Within r2SCAN+rVV10, SrIrP (P213) is found to have a magnetic moment of 0.00 μB per atom.

Within r2SCAN0, In4SnSe4 (Pa-3) is found to have a magnetic moment of 0.00 μB per atom.

Within DFT-r2SCAN, ErNiSb2 (P4/nmm) (remark: 4f moments left out) is found to have a magnetic moment of 0.00 μB per atom.

Within DFT-r2SCAN, Pd14AlSn (P4/mmm) is found to have a magnetic moment of 0.00 μB per atom.

Ca3Zn3Te2O12 (Ia-3d) was studied in r2SCANh, where its magnetic moment equals 0.00 μB per atom.

BaCa2Sb2 (P-3m1) was studied in r2SCAN+rVV10, where its magnetic moment equals 0.00 μB per atom.

Sc2GeO5 (P21/c) was studied in DFT-r2SCAN, where its magnetic moment equals 0.00 μB per atom.

Within DFT-r2SCAN, AgZn2GaSe4 (I-42m) is found to have a magnetic moment of 0.00 μB per atom.

Ba2RhC2 (P-3m1) was studied in DFT-r2SCAN, where its magnetic moment equals 0.00 μB per atom.

KNb3O8 (P2_1/c) was studied in DFT-r2SCAN, where its magnetic moment equals 0.00 μB per atom.

Within DFT-HSE06, Sr3Al2O6 (P1) is found to have a magnetic moment of 0.00 μB per atom.

digenite (Cu9S5) was studied in r2SCAN+rVV10, where its magnetic moment equals 0.00 μB per atom.

Within DFT-r2SCAN, LiScGe2O6 (P2_1/c) is found to have a magnetic moment of 0.00 μB per atom.

Ga4SnSb2Te (I-42m) was studied in HSEsol, where its magnetic moment equals 0.00 μB per atom.

Cu2GaS3 (Cc) was studied in DFT-HSE06, where its magnetic moment equals 0.14 μB per atom.

Within DFT-r2SCAN, CuCr2S4 (Fd-3m) is found to have a magnetic moment of 0.73 μB per atom. When it is measured, the net moment is 0.714 μB/atom.